Computed values

Q: What does r2SCAN meta-GGA give for rhombohedral ZnScGaO4 (R3m, no. 160) (temperature: 300, carriers: electrons, doping: 19)?
A: The electron mobility μe at 300 K along the second-highest-mobility axis (AMSET) is 155 cm²/(V s), the relative contribution of polar optical phonons to electron scattering in the pure crystal at 300 K is 95 %, the electron mobility at n = 10¹⁹ cm⁻³ and 300 K (AMSET) is 121 cm²/(V s), the AMSET n-type conductivity at 300 K for n = 10¹⁹ cm⁻³ is 194 S/cm, the maximum n-type thermoelectric figure of merit at 300 K for an assumed κL is 0.10 and the CBM deformation potential E_def is 5.3 eV.

Q: What does HSE06 hybrid DFT give for K2SeBr6 (P4/mnc)?
A: The theoretical minimum vertical gap between the valence and conduction bands is 2.83 eV.

Task: estimate the r2SCAN meta-GGA result for hexagonal LuAuSi (P-6m2, no. 187).
Answer: volume 19.0 Å³/atom
As measured, LuAuSi (P-6m2) has a volume of 18.79 Å³/atom (diffraction).

Q: What does r2SCAN+rVV10 give for rhombohedral germylrubidium (RbGeH3) (R3m, no. 160)?
A: The volume is 20.2 Å³/atom.

Q: What does anisotropic Eliashberg theory in r2SCAN give for SrRh3B2 (P6/mmm)?
A: The r2SCAN superconducting critical temperature from the anisotropic Eliashberg equations is 0.0 K.

Task: estimate the r2SCAN meta-GGA result for rhombohedral Pt2CuB (R3m, no. 160).
Answer: volume 12.7 Å³/atom

Task: estimate the r2SCAN+rVV10 result for triclinic S2O5 (P-1, no. 2).
Answer: volume 13.7 Å³/atom

Q: What does a learned potential, on a structure that the potential relaxed and DFT didn't give for monoclinic Pb3Bi2O3 (P21/m, no. 11)?
A: The equilibrium volume V0 from ML force field relaxation only (no DFT relaxation) is 24.29 Å³/atom, the MLIP formation energy (MLIP-relaxed structure, no DFT relaxation) is -0.786 eV atom⁻¹ and the energy relative to competing phases from a machine-learning potential, on a geometry optimized with the potential but not with DFT is 63 meV per atom.